{"formula": "BaLuO2I", "sg": "Cmcm", "xc": "PBEsol", "remark": "doubtful", "hole mass (harmonic mean over directions) [m_e]": 1.425}
{"formula": "SnGe4Si7", "sg": "Cm, #8", "case": "uniaxial strain ε = +1.5% along [010]", "xc": "LDA", "mean electron effective mass [m_e]": 0.28}
{"formula": "lithium indium diselenide", "sg": "P-4m2, #115", "xc": "SevenNet-l3i5 (machine-learned potential)", "shear modulus (Hill average) [GPa]": 14.19, "Young's modulus (Hill average) [GPa]": 36.93, "elastic constant C11 [GPa]": 59.20, "elastic constant C12 [GPa]": 13.48, "elastic constant C13 [GPa]": 23.00, "elastic constant C33 [GPa]": 42.05}
{"formula": "tungsten molybdenum vanadium telluride (WMo2VTe8)", "sg": "Pm, #6", "case": "under biaxial strain of -0.5% in the (001) plane", "xc": "PBE+D3(BJ)", "lattice constant a [Å]": 6.288, "lattice constant b [Å]": 3.452, "lattice constant c [Å]": 13.14, "density [g/cm³]": 8.446, "mean distance to the nearest neighbour [Å]": 2.712, "shortest distance from Te to its first shell of neighbours [Å]": 2.657}
{"formula": "h-BN", "sg": "P63/mmc", "case": "-2% biaxial strain in the (0001) plane", "lab value": "unstrained BN (P63/mmc): volume = 9.04 Å³/atom (diffraction)", "xc": "rev-vdW-DF2", "volume [Å³/atom]": 9}
{"formula": "cesium sodium iron fluoride (Cs2NaFeF6)", "sg": "Fm-3m, #225", "case": "under biaxial strain of -4.5% in the (001) plane", "lab value": "unstrained Cs2NaFeF6 (Fm-3m): volume = 16.68 Å³/atom (diffraction)", "xc": "SevenNet-0 (machine-learned potential)", "volume [Å³/atom]": 17}
{"formula": "indium gallium oxide (In3GaO6)", "sg": "R3, #146", "case": "under biaxial strain of -1.2% in the (0001) plane", "xc": "PET-OMAD-S (machine-learned potential)", "energy relative to the unstrained cell [meV/atom]": 3.314, "mean in-plane stress, positive in tension [GPa]": -3.812}
{"formula": "SbTe", "sg": "Fm-3m, #225", "xc": "LAK", "remark": "without LO-TO splitting", "highest zone-center phonon frequency [cm-1]": 105}
{"formula": "wurtzite GaN", "sg": "P63mc", "case": "-2% uniaxial strain along [1-100]", "lab value": "unstrained GaN (P63mc): highest zone-centre phonon = 692 cm⁻¹ (300 K, inelastic x-ray scattering)", "xc": "GFN1-xTB (tight binding)", "remark": "without LO-TO splitting", "highest zone-center phonon frequency [cm-1]": 464}
{"formula": "AlB2N2P", "sg": "P-6m2, #187", "case": "at p = 1 GPa", "xc": "PBE0", "calculated band gap [eV]": 0.9}
{"formula": "zirconium vanadium carbide (ZrVC2)", "sg": "R-3m, #166", "xc": "PET-OMAD-S (machine-learned potential)", "lowest optical phonon at the zone centre (negative if imaginary) [cm⁻¹]": 187.2}
{"formula": "Fe-Co-Pt compound Fe5Co4Pt", "sg": "P4/mmm, #123", "xc": "optB88-vdW", "net magnetic moment [μB/atom]": 2.1}
{"formula": "sodium manganese iron fluoride (Na2MnFeF6)", "sg": "C2/m, #12", "xc": "PBE", "remark": "not the ground state", "lowest optical phonon at the zone centre (negative if imaginary) [cm⁻¹]": 60.13}
{"formula": "rock salt neodymium monosulfide", "xc": "PBE", "elastic constant C12 [GPa]": 17.49, "elastic constant C44 [GPa]": 23.01, "largest spin moment on one atom [μB]": 3.204, "Poisson's ratio (Hill average)": 0.264, "longitudinal speed of sound in a polycrystal [km/s]": 4.421, "transverse speed of sound in a polycrystal [km/s]": 2.503}
{"formula": "In5Ga3", "sg": "Pmmm", "xc": "PBEsol", "lattice constant a [Å]": 3.286, "lattice constant b [Å]": 4.187, "lattice constant c [Å]": 13.20, "density [g/cm³]": 7.164, "mean distance to the nearest neighbour [Å]": 3.113, "shortest distance from Ga to its first shell of neighbours [Å]": 3.088}
{"formula": "wurtzite aluminum antimonide", "lab value": "AlSb (F-43m): shear modulus = 33 GPa (polycrystal, 298 K); AlSb (zincblende, F-43m): Young's modulus = 79.4 GPa (isotropic polycrystal average)", "xc": "LDA", "shear modulus (Hill average) [GPa]": 31.45, "Young's modulus (Hill average) [GPa]": 79.58, "energy relative to the I-4m2 structure [meV/atom]": -236.0}